Calculated properties

In2AlAsSb2 (space group P3m1), +1.6% biaxial strain in the (0001) plane
functional: DFT-PBE
volume per atom: 32.7 A^3/atom

matlockite PbFCl, at p = 6 GPa
functional: PET-OMAD-S (machine-learned potential)
volume per atom: 18.2 A^3/atom
measured: PbFCl (P4/nmm) at ambient pressure: volume = 20.32 Å³/atom (diffraction)

orthorhombic barium indate
functional: PBE+D3
volume per atom: 17.8 A^3/atom
measured: volume = 16.97 Å³/atom (diffraction)

Co2P (space group Fm-3m)
functional: PET-OMat-S (machine-learned potential)
volume per atom: 11.4 A^3/atom
measured: Co2P (Pnma): volume = 10.92 Å³/atom (diffraction)